Calculated properties

crystal  symmetry  system  method  result  experimental value
trigonal Cl9 Mn1 Na3 Th1  #150  -  r²SCAN+U+rVV10  total magnetic moment per atom 0.00 Bohr magnetons per atom  -
monoclinic Ba1 Co2 K1 O4  #4  -  r²SCAN+U  V/N 16.2 Å³ per atom  -
trigonal Ag8 F6 K3  #147  NM calculation  r²SCAN  density 6.28 g/cm3; E_coh 3.22 eV per atom; N(E_F) 0.075 per eV per atom  -
Cr(SO4)Cl  P4/nmm  -  r²SCAN  V/N 13.3 Å³ per atom  -
triclinic Co3 F12 Na4  #2  -  r²SCAN+U  formation energy per atom -2.57 eV per atom  -
LaBiTe  Pnma  -  HSE  theoretical minimum direct energy gap 0.79 eV  -
Li2MnCl4  Imma  -  r²SCAN+U+rVV10  total magnetic moment per atom 0.00 Bohr magnetons per atom  -
hexagonal Ag3 Ca2 Pb1  #191  -  r²SCAN  total magnetic moment per atom 0.00 Bohr magnetons per atom  -
orthorhombic B3 C1 Mn4  #38  -  GGA-PBE  V/N 8.2 Å³ per atom  -
BaCd2Sb2  P-3m1  -  r²SCAN  G 20 GPa; Young's modulus 51 GPa  -
orthorhombic Si1 W1 Zr1  #62  -  GGA-PBE  V/N 17.0 Å³ per atom  -
LuSb3F12  Cm  -  r²SCAN+D3  V/N 14.5 Å³ per atom  -
monoclinic As1 Os1 Te1  #14  NM calculation  r²SCAN  incompressibility 146 GPa  -
tetragonal Au4 F2 O1  #122  -  r²SCAN+rVV10  density 12.06 g/cm3; signed distance to the hull of all other phases (positive above) 201 meV atom⁻¹; E_coh 3.13 eV per atom; N(E_F) 0.15 per eV per atom  -
monoclinic Mg3 Mn2 O6 V1  #5  -  r²SCAN+U  largest site-resolved magnetic moment 4.20 Bohr magnetons; saturation magnetisation μ_0M_s 0.68 T; energy gain of the FM state over the most stable alternative spin configuration -110 meV per magnetic atom  -
zinc-blende calcium monotelluride  -  -  r²SCAN+rVV10  incompressibility 28 GPa  CaTe (Fm-3m): bulk modulus = 41.8 GPa (high-pressure X-ray diffraction)